DFT results

crystal & symmetry & case & functional & remark & result & experiment \\
\hline
ordered AlTe$_{0.25}$Se$_{0.375}$S$_{0.375}$ & #156 & - & PBE+D3(BJ) & - & ΔH$_f$ -0.61 eV atom⁻¹ & - \\
Mg$_2$SO & #123 & +0.5% biaxial strain in the (001) plane & PBE & - & elastic strain energy 0.391 meV atom⁻¹; avg. in-plane stress (+ = tension) 0.969 GPa & - \\
ScB2N3 & P63/mmc & on the lattice of AlB2N3 & LDA & - & calculated VBM–CBM gap 0.00 eV & - \\
AlSc$_2$N$_3$ & #164 & - & PET-MAD-S 1.6 (machine-learned potential) & - & second-order elastic constant C$_{44}$ 156.1 GPa & - \\
La8Se & P-62m & - & PET-OMAD-S (machine-learned potential) & - & second-order elastic constant C$_{11}$ 28.34 GPa; second-order elastic constant C$_{12}$ 26.41 GPa; second-order elastic constant C$_{13}$ 28.69 GPa; second-order elastic constant C$_{33}$ 40.91 GPa; second-order elastic constant C$_{44}$ -5.40 GPa & - \\
SnSc2Te4 & I-4m2 & at 4 GPa & PBE & - & lattice parameter a 5.906 angstrom; cell length c 11.69 angstrom; calculated density 5.858 g/cm^3; ⟨d$_{NN}$⟩ 2.878 angstrom; avg. NN distance at the Sc site (6 neighbors) 2.924 angstrom & - \\
Sn$_2$Au & #61 & - & PET-MAD-S 1.6 (machine-learned potential) & - & volume per atom 25.0 Å^3/atom & volume 23.72 Å³/atom (diffraction) \\
Sn4S5Se3 & P3m1 & +1.6% biaxial strain in the (0001) plane & HSE06@PBE & - & calculated minimum direct band gap 1.610 eV & unstrained SnS1.25Se0.75 (alloy, P-3m1): optical gap 1.71 eV (300 K, piezoreflectance) \\
ordered Sn$_{0.5}$Si$_2$Ge$_{1.5}$C & #8 & -2% biaxial strain in the (001) plane & r²SCAN & - & maximum first-shell Si–neighbour separation r$_{max}$ 2.046 angstrom; strain component in the direction normal to (001) 1.193 % & - \\
Fe3Pd & P-6m2 & - & PET-OMat-S (machine-learned potential) & - & modulus of rigidity (Hill average) 111.5 GPa; VRH Young's modulus 270.9 GPa; second-order elastic constant C$_{11}$ 318.6 GPa; second-order elastic constant C$_{12}$ 77.68 GPa; second-order elastic constant C$_{13}$ 67.87 GPa; second-order elastic constant C$_{33}$ 361.0 GPa & - \\
NbN & #109 & - & HSE06 & - & calculated minimum direct band gap 1.138 eV & - \\
BiAlSr$_2$O$_6$ & #225 & - & PET-OMat-S (machine-learned potential) & - & volume per atom 13.1 Å^3/atom & - \\
HfSiO$_4$ & #123 & - & PET-OMat-S (machine-learned potential) & - & volume per atom 9.6 Å^3/atom & HfSiO4 (I41/amd): volume 10.73 Å³/atom (diffraction) \\
BiPtGd & #131 & - & PBEsol & - & total magnetic moment per atom 2.38 μB/atom & BiPtGd (F-43m): saturation moment per atom 2.167 μB (single crystal, in a saturating field, 1.4 K, high-field magnetisation) \\
beta-quartz SiO$_2$ & - & - & PBEsol & - & relative energy vs. the Ima2 polymorph 2.63 meV atom⁻¹ & - \\
AlTa$_3$C$_2$ & #194 & +2% biaxial strain in the (0001) plane, other dimensions held & PBEsol & - & calculated VBM–CBM gap 0.00 eV & - \\
ordered Ge$_{0.5}$Si$_{0.5}$O$_2$ & #65 & +0.8% uniaxial strain along [100] & PBE & - & calculated minimum direct band gap 3.054 eV & - \\
Nb$_3$W & #10 & - & LDA & - & average DOS within approximately ±0.2 eV of the Fermi level 1.016 states/eV per atom; Fermi-surface average of v$_F$ 4.987 10⁵ m/s; modulus of rigidity (Hill average) 45.72 GPa; VRH Young's modulus 128.5 GPa; ν (Hill average) 0.406; polycrystalline longitudinal elastic wave velocity v$_l$ 5.000 km/s & - \\
Sn$_2$RuPdLa & #119 & -1.6% uniaxial strain along [001] & PBE & - & ⟨ε$_⊥$⟩ 0.761 % & - \\
Cu$_2$Au & #164 & - & EAM (force field) & without LO-TO splitting & highest Γ-point phonon frequency 256 cm⁻¹ & - \\
TaTi2Al6 & C222 & at 5 GPa & PBEsol & - & volume per atom 15.8 Å^3/atom & - \\
Fe$_2$BaAs$_4$ & #70 & - & PBE & - & lattice parameter a 5.790 angstrom; b 9.863 angstrom; cell length c 21.16 angstrom & - \\
ScTaO4 & Cmmm & - & WC & - & volume per atom 11.8 Å^3/atom & - \\
AlIn$_2$P$_3$ & #156 & -1.6% uniaxial strain along [0001] & GLLB-SC & - & hole effective mass (harmonic mean over directions) 0.263 m₀ & - \\